At the BLYP level, the cesium zinc tin selenide Cs2ZnSn3Se8 [P212121] (remark: it relaxed far from the starting structure) shows a theoretical band gap of 1.2 eV. In the lab, it shows a band gap of 2.12 eV (orthorhombic). At the r²SCANh level, BiSeI [Pnma] (on the r2SCAN+rVV10 structure) shows a theoretical band gap of 2.3 eV. Experimentally, BiSeI (Pnma) has a band gap of 1.32 eV (SbSI type). According to r²SCANh, monoclinic ZrO2 [P21/c] has a theoretical band gap of 5.0 eV. In experiments on it, the band gap is 5.5 eV. According to HSEsol, ErPdSb [F-43m] (remark: 4f levels left out) has a theoretical band gap of 0.4 eV. In the lab, ErPdSb (F-43m) shows a band gap of 0.28 eV (polycrystal, Arrhenius slope of high-temperature resistivity). According to HSE06, corrected for spin-orbit coupling, the iridium selenide IrSe2 [Pnma] has a theoretical band gap of 0.8 eV. In experiments on it, the optical gap is 1.0 eV (orthorhombic, polycrystal, p-type, approximate value). At the optB86b-vdW level, Ca3Fe2Si3O12 [Ia-3d] shows a theoretical band gap of 1.0 eV. According to evGW0, Ag2CrO4 [Pnma] (on the r2SCAN structure) has a theoretical band gap of 2.7 eV. When it is measured, the band gap is 1.69 eV (orthorhombic, powder, 300 K, UV-vis diffuse reflectance). At the vdW-DF3-opt2 level, wurtzite AlN shows a theoretical band gap of 4.2 eV. In the lab, it shows a band gap of 6.2 eV (adamantine, 300 K). According to hybrid DFT (HSE06), chalcopyrite CuGaS2 [I-42d] has a theoretical band gap of 2.1 eV. As measured, it has a band gap of 2.43 eV. At the hybrid DFT (HSE06) level, the sodium titanium oxide Na2Ti6O13 [C2/m] (on the r2SCAN structure) shows a theoretical band gap of 4.7 eV. In experiments on Na2Ti6O13 (C2/m), the band gap is 3.5 eV (powder). According to DFT (r2SCAN), Na3As-type Na3Sb has a theoretical band gap of 1.0 eV. When it is measured, the band gap is 1.1 eV (hexagonal, n-type photocathode). At the r²SCAN0 level, spinel HgCr2S4 (on the r2SCAN structure) shows a theoretical band gap of 1.9 eV. Measurements on it find an optical gap of 1.4 eV (spinel, 298 K).